Computed values

Task: estimate the r²SCAN result for a Zr$_4$IrGa(100) slab (space group #97) (thickness t = 16.5 Å).
Answer: N(E) within ~0.2 eV of E$_F$ 0.940 states/eV per atom

Q: What does HSE06 give for WPt2Cu (space group Cmmm)?
A: The theoretical band gap E$_g$ is 0.0 eV.

Task: estimate the r²SCAN result for a neutral Pd vacancy (site 4 of 5) in ZrTiPd14 (space group P4/mmm) (32-atom cell, from the pure elements).
Answer: defect formation enthalpy ΔH$_f$ 1.4 eV

Task: estimate the LDA result for a sheet of ScOCl (space group Pmmn) (2 layers).
Answer: conduction-band effective mass 1.16 m₀

Q: What does r²SCAN give for neutral nitrogen at an interstitial site (N$_{i}$) in Zr$_2$Ta$_4$C$_5$Si (space group #6) (24-site supercell)?
A: The largest atomic shift in the host crystal is 0.129 Å.

Q: What does r2SCAN+D3(BJ)-ATM give for a neutral H interstitial in Zn6S5Se (space group Cm) (36-atom cell)?
A: The net spin magnetisation per cell is 1 Bohr magnetons and the largest on-site spin moment is 0.154 Bohr magnetons.

Task: estimate the rVV10 result for neutral hydrogen at an interstitial site (H$_{i}$) in CoSe (space group #164) (Co-rich environment, 36 atoms per supercell).
Answer: defect formation enthalpy ΔH$_f$ 0.5 eV

Task: estimate the HSE06 result for a neutral gold-on-bismuth antisite (AuBi) in InAu$_2$Bi (space group #59) (32 atoms per supercell, pure elements as reference) (remark: doubtful: it includes the strain energy of another functional's geometry).
Answer: defect formation enthalpy ΔH$_f$ 0.5 eV

Task: estimate the HSE06 result for substitutional iridium on the platinum site (IrPt) (next to 3 Pd and 9 Pt) in Pt$_6$Pd$_2$Cu (space group #187) (with 16.7% iridium).
Answer: N(E) within ~0.4 eV of E$_F$ 0.817 states/eV per atom

Q: What does AK13 give for CoIr$_3$Sb$_4$P$_4$ (space group #1) (remark: doubtful)?
A: The conduction-band effective mass is 0.45 m₀.

Task: estimate the rMS-RPBEl result for YPd$_4$Ga$_8$ (space group #12).
Answer: N(E) within ~0.4 eV of E$_F$ 0.314 states/eV per atom

Q: What does r²SCAN give for a neutral Na vacancy (site 1 of 5) in Na4NiTeO6 (space group P-1) (48-atom cell, from the pure elements)?
A: The defect formation enthalpy ΔH$_f$ is 3.2 eV.

Q: What does r2SCAN+D3(BJ) give for Re$_2$S$_3$Te (space group #2)?
A: The lattice parameter a is 6.487 Å, the b-axis lattice constant is 6.633 Å and the cell parameter along the c axis is 6.676 Å.

Task: estimate the r²SCAN result for a neutral missing antimony atom (VSb) (6-fold site) in YPd$_6$Sb$_4$ (space group #187) (33-site supercell).
Answer: N(E) within ~0.4 eV of E$_F$ 0.457 states/eV per atom

Q: What does PET-OMat-S (machine-learned potential) give for CoRuCuAl$_3$ (space group #139)?
A: The average volume per atom is 13 Å3/atom.

Task: estimate the mBEEF result for substitutional manganese on the ruthenium site (MnRu) in SrRu$_2$O$_6$ (space group #162) (substituted fraction x = 1/6) (remark: doubtful: the moment doesn't fit the electron count, so bands are partly filled on this k-mesh).
Answer: net spin magnetisation per cell 4.851 Bohr magnetons and largest on-site spin moment 2.690 Bohr magnetons

Task: estimate the BEEF-vdW result for Zr$_3$Au$_2$Zn$_4$ (space group #12).
Answer: N(E) within ~0.2 eV of E$_F$ 0.658 states/eV per atom

Task: estimate the PET-OMat-S (machine-learned potential) result for cubic SrRuO$_3$.
Answer: isotropic shear modulus μ (Hill approximation) 60.66 GPa, Hill-averaged Young's modulus 160.4 GPa, elastic tensor component C$_{11}$ 237.9 GPa, elastic tensor component C$_{12}$ 106.2 GPa, elastic tensor component C$_{44}$ 57.43 GPa and isotropic Poisson ratio (VRH) 0.322
In the lab, SrRuO3 (Pnma) shows a shear modulus of 60.1 GPa (sound velocities), a Young's modulus of 161 GPa (sound velocities) and a Poisson's ratio of 0.343 (polycrystal, 97% dense, ultrasonic pulse-echo).

Q: What does PBEsol give for a neutral native platinum interstitial (Pt$_{i}$) in PtGaAl$_4$ (space group #70) (24-site supercell)?
A: The N(E) within ~0.4 eV of E$_F$ is 0.216 states/eV per atom.

Task: estimate the HSEsol+SOC result for the (100) surface of SiGe (space group Pmma) (7.8 Å film, hydrogen-capped).
Answer: ionisation energy 4.9 eV

Q: What does PBEsol give for substitutional tantalum on the titanium site (TaTi) in Ti$_2$CrZn (space group #123) (substituted fraction x = 1/16)?
A: The N(E) within ~0.4 eV of E$_F$ is 0.992 states/eV per atom.

Q: What does optB88-vdW give for BaMo6Te8 (space group R-3) (remark: doubtful: the average over energy may be far from the value at the Fermi level itself, and can even change the other way)?
A: The N(E) within ~0.4 eV of E$_F$ is 0.340 states/eV per atom.

Q: What does PBEsol give for a neutral Be vacancy (site 3 of 3) in Be3Nb (space group R-3m) (48-atom cell)?
A: The N(E) within ~0.4 eV of E$_F$ is 0.383 states/eV per atom.

Task: estimate the SCAN result for the (001) surface of RhGa4 (space group P-421c) (13.0 Å film).
Answer: WF 4.6 eV